Simulation summary

Formula	Space group	Functional	Result	measured
LaNiLi	P-62m	PET-OMat-S (machine-learned potential)	isotropic shear modulus μ (Hill approximation) 18.20 GPa; Hill-averaged Young's modulus 48.06 GPa; C11 62.42 GPa; C12 27.07 GPa; C13 39.01 GPa; C33 73.02 GPa	-
In4AsN3	P-43m	GFN1-xTB (tight binding)	isotropic shear modulus μ (Hill approximation) 15.73 GPa; Hill-averaged Young's modulus 43.90 GPa; C11 92.80 GPa; C12 58.35 GPa; C44 14.81 GPa; Poisson's ratio from the Hill-averaged bulk and shear moduli 0.395	-
Ga2AlAs3	C2221	GFN1-xTB (tight binding)	isotropic shear modulus μ (Hill approximation) 28.60 GPa; Hill-averaged Young's modulus 73.89 GPa; maximum zone-centre phonon frequency ω_max of the modelled cell 332.5 cm⁻¹; ΔE relative to the I-4m2 configuration -4.836 meV/atom; Poisson's ratio from the Hill-averaged bulk and shear moduli 0.292; Vickers hardness (empirical model) 4.319 GPa	-
ordered YIn0.5Ga2.5	I4/mmm	DFT-PBE	isotropic shear modulus μ (Hill approximation) 31.98 GPa; Hill-averaged Young's modulus 82.13 GPa; C11 109.7 GPa; C12 41.59 GPa; C13 39.27 GPa; C33 110.7 GPa	-
ordered GeSe0.25Te0.75	P4/mmm	MACE-MPA-0 (machine-learned potential)	isotropic shear modulus μ (Hill approximation) 31.45 GPa; Hill-averaged Young's modulus 78.43 GPa; C11 92.70 GPa; C12 56.30 GPa; C13 5.77 GPa; C33 143.9 GPa	-
Sn2Si4C3Ge3	P3m1	PET-OMAD-S (machine-learned potential)	isotropic shear modulus μ (Hill approximation) 54.88 GPa; Hill-averaged Young's modulus 139.5 GPa; C11 173.2 GPa; C12 65.02 GPa; C13 52.32 GPa; C33 232.7 GPa	-
Ta2Ru2Ni3Si8	R3m	MACE-MPA-0 (machine-learned potential)	isotropic shear modulus μ (Hill approximation) 33.96 GPa; Hill-averaged Young's modulus 95.38 GPa; C11 194.4 GPa; C12 127.0 GPa; C13 161.2 GPa; C33 254.9 GPa	-
magnesium metasilicate	C2/m	rigid-ion Morse (force field)	isotropic shear modulus μ (Hill approximation) 81.19 GPa; Hill-averaged Young's modulus 205.2 GPa; Poisson's ratio from the Hill-averaged bulk and shear moduli 0.264; longitudinal sound speed in the polycrystalline material 8.777 km s⁻¹; aggregate shear-wave velocity VS 4.972 km s⁻¹; Debye temperature from elastic constants 760.2 K	MgSiO3 (Pbca): Poisson's ratio 0.215 (295 K, Voigt-Reuss-Hill average of measured elastic constants); MgSiO3 (Pnma): shear modulus 177 GPa (Brillouin scattering); MgSiO3 (bridgmanite, Pnma): transverse speed of sound 6.69 km/s; MgSiO3 (enstatite, Pbca): Debye temperature 734 K (298 K, from elastic constants); MgSiO3 (orthorhombic): longitudinal speed of sound 8.078 km/s (single crystal, 298 K, Hill average from single-crystal elastic constants, Brillouin scattering); MgSiO3 (phase not stated): Young's modulus 90 GPa (ceramic)